Calculated properties

When Ge3SeTe2 (P3m1) (+2.4% biaxial strain parallel to (0001)) is calculated with DFT (r2SCAN) (remark: without LO-TO splitting), the ω_max(Γ) is 182 cm-1.

We ran DFT (r2SCAN) on SrOs2O6 (P-31m) (biaxially strained by +1.5% in the (0001) plane, cell otherwise fixed) (remark: without LO-TO splitting) and found that its ω_max(Γ) is 668 cm-1.

We ran hybrid DFT (HSE06) on PdAgZn2 (Fm-3m) (remark: without LO-TO splitting) and found that its ω_max(Γ) is 168 cm-1.

When ordered SrS0.5Te0.5 (P4/mmm) (using the Ba2STe cell parameters) is calculated with hybrid DFT (HSE06) (remark: without LO-TO splitting), the ω_max(Γ) is 130 cm-1.

When ZrSe5 (Cmcm) is calculated with PET-OMAD-S+D3(BJ) (machine-learned potential) (remark: without LO-TO splitting), the ω_max(Γ) is 301 cm-1.

We ran DFT (r2SCAN) on Cd5HgS4Te2 (P3m1) (remark: without LO-TO splitting) and found that its ω_max(Γ) is 287 cm-1.

We ran DFT (LDA) on RbScTe2 (R-3m) (remark: without LO-TO splitting) and found that its ω_max(Γ) is 240 cm-1.

When Ca2SrBr6 (P-62m) is calculated with DFT-PBEsol (remark: without LO-TO splitting), the ω_max(Γ) is 175 cm-1.

When trizirconium tetranitride (R-3m) (-0.8% biaxial strain parallel to (0001)) is calculated with DFT-PBEsol (remark: without LO-TO splitting), the ω_max(Γ) is 696 cm-1.

When CdZn4Se2Te3 (R3m) (+1% strain applied along the [1-100] axis) is calculated with hybrid DFT (HSE06) (remark: without LO-TO splitting), the ω_max(Γ) is 222 cm-1.

When HgGa4As4Se (R3m) is calculated with PET-MAD-S 1.6 (machine-learned potential) (remark: without LO-TO splitting), the ω_max(Γ) is 272 cm-1.

We ran rVV10 on SnCdSeTe (P63mc) (remark: without LO-TO splitting) and found that its ω_max(Γ) is 180 cm-1.

We ran DFT-PBEsol on Y2C3N6 (C2/m) (-3% biaxial strain parallel to (001)) (remark: without LO-TO splitting) and found that its ω_max(Γ) is 2102 cm-1.

We ran hybrid DFT (HSE06) on ordered In0.75Al0.25As (P3m1) (biaxially strained by +1.5% in the (0001) plane, cell otherwise fixed) (remark: without LO-TO splitting) and found that its ω_max(Γ) is 348 cm-1.

We ran DFT (r2SCAN) on Mg4AuCu (I422) (remark: without LO-TO splitting) and found that its ω_max(Γ) is 267 cm-1.

When WPt2 (Immm) is calculated with DFT-PBEsol (remark: without LO-TO splitting), the ω_max(Γ) is 190 cm-1.

We ran DFT-PBEsol on Ba2BiSbO6 (R-3) (-1% biaxial strain in the (0001) plane) (remark: without LO-TO splitting) and found that its ω_max(Γ) is 669 cm-1.

We ran DFT-PBEsol on niobium metal (Fddd) (biaxially strained by +1.5% in the (010) plane, cell otherwise fixed) (remark: without LO-TO splitting) and found that its ω_max(Γ) is 213 cm-1.

We ran GFN1-xTB (tight binding) on GeBi2Te4 (R-3m) ([1-100] axis strained by +1.5%, remaining dimensions unchanged) (remark: without LO-TO splitting) and found that its ω_max(Γ) is 180 cm-1. As measured, unstrained GeBi2Te4 (R-3m) has a highest zone-centre phonon of 159.8 cm⁻¹ (single crystal, 4 K, Raman scattering).

We ran PET-MAD-S 1.6 (machine-learned potential) on Ca3Cu2Zn2P4 (P-3m1) (-1.5% strain applied along the [0001] axis) (remark: without LO-TO splitting) and found that its ω_max(Γ) is 314 cm-1.

When Ti4N3 (Cmmm) is calculated with DFT-PBEsol (remark: without LO-TO splitting), the ω_max(Γ) is 644 cm-1.

We ran DFT-PBEsol on GeRu2O6 (P-31m) (using the PbRu2O6 cell parameters) (remark: without LO-TO splitting) and found that its ω_max(Γ) is 573 cm-1.

We ran DFT (r2SCAN) on In2AlN3 (P3m1) (at a pressure of 10 GPa) (remark: without LO-TO splitting) and found that its ω_max(Γ) is 811 cm-1.

When GdIr2Ga2 (I4/mmm) (-1% uniaxial strain along [001]) is calculated with PET-OMat-S (machine-learned potential) (remark: without LO-TO splitting), the ω_max(Γ) is 265 cm-1.